First-principles data

Formula	Symmetry	Functional	Result	measured
gallia	P63/mmc, hexagonal	PET-OMAD-S (machine-learned potential)	volume 10.3 Å³ per atom	Ga2O3 (C2/m): volume = 10.44 Å³/atom (273 K, diffraction)
Ba2Ag2SeTeF2	P4mm	TASK	electron effective mass m* 0.42 m0	-
CaGa2Sb2O7	R32, rhombohedral	DFT-r2SCAN	wavenumber of the lowest-lying optical phonon at the Brillouin zone centre (negative if imaginary) 39.72 cm⁻¹	-
La2PSe	P4/mmm, tetragonal	DFT-PBEsol	volume 26.9 Å³ per atom	-